hybrid DFT (HSE06) gives TlSbS₂ (thallium antimony disulfide) in C2/c, monoclinic a theoretical Eg^dir of 1.67 eV. When TlSbS2 (P-1) is measured, the smallest direct gap is 1.69 eV (300 K, reflectivity).
DFT-PBE gives Mn₃Na₂F₈ in R3̄m, rhombohedral an atomic volume of 14.9 A^3/atom.
DFT (r2SCAN) gives PbGaRh₂ in P6₃/mmc, hexagonal a shear modulus μ of 51 GPa and a Young's modulus E of 136 GPa.
r2SCAN+rVV10 predicts that EuGaF5 in P21 has an atomic volume of 12.5 A^3/atom.
rev-vdW-DF2 gives Ta₂AuS₆ in C2/m, monoclinic a total magnetic moment per atom of 0.00 μB/atom.
DFT (LDA) predicts that Cu2MgO4 in I41/a has a total magnetic moment per atom of 0.00 μB/atom.
DFT (r2SCAN) predicts that LaYO₃ (lanthanum yttriate) in P3m1, trigonal has a ρ of 6.10 g cm⁻³, a ΔE vs. competing phases of 58 meV per atom and an E_coh per atom of 7.03 eV atom⁻¹.
hybrid DFT (HSE06) gives MgTl₂F₄ in I4/mmm, tetragonal a theoretical Eg^dir of 4.81 eV, a ρ of 7.03 g cm⁻³ and a ΔE vs. competing phases of -10 meV per atom.
DFT (r2SCAN) gives PbPt₇PdOs in I4/mmm, tetragonal an atomic volume of 15.8 A^3/atom.
r2SCAN+rVV10 gives InSrCsSe₃ in Cmcm, orthorhombic a total magnetic moment per atom of 0.00 μB/atom.
r2SCAN+U gives ordered Na₀.₅Li₀.₅VO₂ in Amm2, orthorhombic a highest magnetic moment on any atom of 1.49 μ_B, a μ0M of 0.00 T and a FM stabilisation energy against the most favourable competing order of -51.6 meV per magnetic atom.
r2SCANh predicts that ilmenite-type MgGeO3 in R-3 has an atomic volume of 9.6 A^3/atom. When MgGeO3 (R-3) is measured, the volume is 9.67 Å³/atom (diffraction).
DFT (r2SCAN) predicts that GdRe4GeSi in P2/m has a heat of formation of -0.38 eV atom⁻¹.
r2SCAN+rVV10 predicts that TlSbO₄ in Cmmm, orthorhombic has a bulk modulus of 157 GPa.
r2SCAN+rVV10 predicts that Pd₂HgTe₃ in P3̄m1, trigonal has a total magnetic moment per atom of 0.00 μB/atom.
r2SCAN with spin-orbit coupling gives TlPb2Br5 in I4/mcm a VBM spin splitting (r2SCAN) of 0.000 meV, a Rashba spin-orbit coupling strength at the top of the valence band in r2SCAN of 0.00 eV Å, a r²SCAN spin-splitting energy ΔE at the CBM of 0.000 meV, a r²SCAN conduction-band-edge Rashba constant of 0.00 eV Å and a valley splitting Δv of the valence band edge at the r²SCAN level of 0.000 meV.